ordered Cd0.2Zn0.8S0.8Te0.1Se0.1 in Pm | GGA-PBE | directional harmonic mean hole mass ⟨1/mh*⟩⁻¹ 0.324 m_e
AlGa in P4/mmm, at 6 GPa | rVV10 | avg. Fermi velocity vF 14.91 10⁵ m/s
Ta2CrC3 in Immm, +2% biaxial strain in the (001) plane, other dimensions held | GGA-PBE | electronic density of states near the Fermi level (within about 0.2 eV) 0.257 states/eV per atom | DOS spin polarization near EF -3.81 % | highest spin moment of any atom 2.537 μB
NaCuO in I4/mmm, -3.6% biaxial strain in the (001) plane | SevenNet-0 (machine-learned potential) | V/N 15 Å^3/atom [lab value: unstrained NaCuO (I4/mmm): volume = 15.27 Å³/atom (diffraction)]
Cu5Al3 in P-6m2 | r²SCAN | electronic density of states near the Fermi level (within about 0.2 eV) 0.239 states/eV per atom
TiW6 in Fmmm, +2.4% biaxial strain in the (001) plane | AM05 | electronic density of states near the Fermi level (within about 0.2 eV) 0.609 states/eV per atom
ordered CdS0.5Se0.25Te0.25 in P3m1 | GGA-PBE | bulk modulus 45 GPa
ordered MgSn0.5Ge0.5O3 in R3 | HSE06 | calculated E_gap 3.9 eV
Fe4MgPb in P-6m2, at 10 GPa | GGA-PBEsol | electronic density of states near the Fermi level (within about 0.2 eV) 1.004 states/eV per atom | DOS spin polarization near EF -51.42 % | highest spin moment of any atom 2.360 μB
Pt3Pd3GeSi2 in P-62m, +1.2% biaxial strain in the (0001) plane | r²SCAN | out-of-plane strain normal to (0001) -1.823 %
ordered Mg0.25Zn0.75O in Pmm2 | GGA-PBEsol (remark: without LO-TO splitting) | highest-frequency Γ mode without LO–TO splitting 552 cm-1
Lu2RuFeSi2 in P-4m2, on the lattice of Ce2RuFeSi2 | GGA-PBEsol | electronic density of states near the Fermi level (within about 0.2 eV) 0.781 states/eV per atom
ordered AlP0.875Sb0.125 in Cm | WC | calculated E_gap 0.5 eV
MgCu4Sn in F-43m | GGA-PBE | V/N 15 Å^3/atom
half-Heusler ZrNiGe in F-43m | GGA-PBEsol | directional harmonic mean hole mass ⟨1/mh*⟩⁻¹ 0.595 m_e | GH 86.34 GPa | polycrystalline Young's modulus (Hill) 217.8 GPa | C11 268.9 GPa | C12 93.77 GPa
K2MoCl6 in Fm-3m, +2.25% biaxial strain in the (111) plane, other dimensions held | GGA-PBE | electronic density of states near the Fermi level (within about 0.2 eV) 0.591 states/eV per atom | DOS spin polarization near EF 100 % | highest spin moment of any atom 1.696 μB
LiZn4PBi2 in P4/mmm, at 1.5 GPa | GGA-PBEsol | lattice parameter a 4.202 Å | c lattice constant 11.50 Å | calculated density 5.868 g cm⁻³ | avg. NN distance rNN 2.570 Å | shortest Zn nearest-neighbour distance 2.523 Å | maximum first-shell bond length around zinc 2.971 Å
LiSbTe2 in P-3m1, -1% uniaxial strain along [0001] | GGA-PBEsol | lattice parameter a 4.275 Å | c lattice constant 6.899 Å | calculated density 5.838 g cm⁻³ | avg. NN distance rNN 2.984 Å | shortest Sb nearest-neighbour distance 3.068 Å | maximum first-shell bond length around antimony 3.068 Å
TiNb2Mo3Co7 in R3m | MACE-MPA-0 (machine-learned potential) | bulk modulus 188 GPa
CsKNO8Br in I-4m2 | GGA-PBE (remark: doubtful: the average over energy may be far from the value at the Fermi level itself, and can even change the other way) | electronic density of states near the Fermi level (within about 0.4 eV) 0.635 states/eV per atom
TiHfCN in P4/mmm, -2.4% biaxial strain in the (100) plane, other dimensions held | SevenNet-l3i5 (machine-learned potential) | strain energy Es 29.14 meV per atom | mean in-plane stress (negative in compression) -18.37 GPa
NiPSe3 in R3, +1.5% biaxial strain in the (0001) plane, other dimensions held | rev-vdW-DF2 (remark: doubtful: the gap is so narrow that the bands may be inverted) | directional harmonic mean hole mass ⟨1/mh*⟩⁻¹ 0.875 m_e
ordered WS0.5Se1.5, two-dimensional structure, +1.6% uniaxial strain in its plane, at right angles to a shortest lattice vector | r²SCAN (remark: doubtful) | conduction band minimum below the vacuum level 4.0 eV
Hf4VC5 in R-3m | SevenNet-l3i5 (machine-learned potential) | ΔEf -0.9 eV per atom